Simulation summary

crystal  symmetry  theory  energy of formation [eV per atom]  experiment
Mg₃WN₄  Pmc2₁, #26  r2SCAN+rVV10  -1.08  -
Zr₅Al₄  P6₃/mcm, #193  PBEsol  -0.42  formation enthalpy -468 kJ/mol (Knudsen effusion)
Mg2Cd3ZnO6  C2/m  r2SCAN  -1.83  -
NaMg₆AlGe₃O₁₃(OH)F  P-1, #2  r2SCAN  -2.54  -